First-principles data

LaYAl2O6 (space group R32), +1.2% uniaxial strain along [11-20] by DFT-r2SCAN => lattice constant a 5.320 Å, lattice constant c 12.90 Å, density 5.905 g/cm³, mean distance to the nearest neighbour 1.989 Å, mean transverse strain -0.232 %
Pb2SO5 (space group C2/m) by SCAN => mean electron mass 0.58 electron masses
tetragonal Li2MnCoP2 (space group P-4m2, #115) by DFT-PBE => elastic constant C33 114.4 GPa, elastic constant C44 34.21 GPa, Poisson's ratio (Hill average) 0.238, longitudinal speed of sound in a polycrystal 6.065 km/s, transverse speed of sound in a polycrystal 3.554 km/s, elastic Debye temperature 493.2 K
Cd3SiO (space group Pm-3m) by DFT-PBEsol (remark: without LO-TO splitting) => top optical phonon 356 cm⁻¹
beta-MoSi2 (space group P6_222, #180) by DFT-PBEsol => volume 13.3 Å³ per atom [measured: MoSi2 (I4/mmm): volume = 13.42 Å³/atom (diffraction)]
Pt2Mo-type VNi2 (space group Immm), +2% uniaxial strain along [100], other dimensions held by SCAN => density of states within about 0.2 eV of the Fermi level 0.866 states/eV per atom, mean Fermi velocity 3.387 10⁵ m/s
orthorhombic WVSi2 (space group Pmm2, #25) by PET-OMAD-S (machine-learned potential) => lowest optical phonon at the zone centre (negative if imaginary) 144.4 cm⁻¹
orthorhombic Mo3WS8 (space group Imm2, #44) by PET-OMat-S+D3(BJ) (machine-learned potential) => lowest optical phonon at the zone centre (negative if imaginary) 26.28 cm⁻¹
D022 MoAl3 by DFT-PBEsol => lattice constant a 3.775 Å, lattice constant c 8.317 Å, density 4.955 g/cm³, mean distance to the nearest neighbour 2.670 Å
YRu4Al8 (space group I4/mmm), on the lattice of YFe4Al8 by DFT-PBEsol => density of states within about 0.4 eV of the Fermi level 0.661 states/eV per atom
CuAlAs2P2 (space group C2) by B3PW91 => calculated band gap 2.00 eV
trigonal V4CN3 (space group P3m1, #156), at a pressure of 1.5 GPa by optB88-vdW => volume 10.9 Å³ per atom
B2 RuAl (space group Pm-3m) by LAK (remark: without LO-TO splitting) => top optical phonon 299 cm⁻¹
Si8CGe7 (space group C2) by AM05 => mean electron mass 0.28 electron masses
Sc3SnC (space group Pm-3m) by WC => density of states within about 0.2 eV of the Fermi level 0.487 states/eV per atom, shear modulus (Hill average) 86.96 GPa, Young's modulus (Hill average) 206.0 GPa, elastic constant C11 240.9 GPa, elastic constant C12 42.71 GPa, elastic constant C44 79.69 GPa
rocksalt LiCl (space group Fm-3m, #225) by vdW-DF => volume 18.1 Å³ per atom [measured: volume = 17.00 Å³/atom (diffraction)]